Calculated properties

| compound | space group | experimental value | theory | magnetic moment [μB/atom] |
|---|---|---|---|---|
| Cs2VO3 | Cmcm | - | PBE+U | 0.2 |
| cubic perovskite strontium ferrate(IV) | - | saturation moment per atom 0.7 μB (in a saturating field, 4 K, pulsed-field magnetization along [111]) | DFT (LDA) | 0.7 |
| Au<sub>2</sub>CoIn | P3m1 | - | MS2 | 0.4 |
| TiNbCo6 | P-6m2 | - | AM05 | 0.0 |